Simulation summary

Formula	Symmetry	Theory	Volume per atom [Å3/atom]	experiment
MoFeNi6	No. 187	r²SCAN	11.2	-
NbSCl3	P2/c	r2SCAN+rVV10	24.2	-
SrCuSb2	No. 129	PBE	26.7	-
Fe3Sc2Ga3Se12	No. 173	r²SCAN	25.1	-
cesium tetrachloroaurate	No. 15	r2SCAN+rVV10	30.1	-
BaCrI4	No. 109	PBE	46.8	-
V7O12	No. 2	r2SCAN+U	10.5	-
PbS	P21/m	r²SCAN	56.6	PbS (Fm-3m): volume 25.86 Å³/atom (120 K, diffraction)
EuRhCuP2	P4/nmm	r²SCAN	16.8	-
CsTaCl6	Pmn21	r²SCAN	33.8	-
CuZn(OH)4	No. 7	r2SCAN+rVV10	8.3	-
BaCaSiO4	No. 156	r²SCAN	14.6	BaCaSiO4 (P63mc): volume 13.17 Å³/atom (diffraction)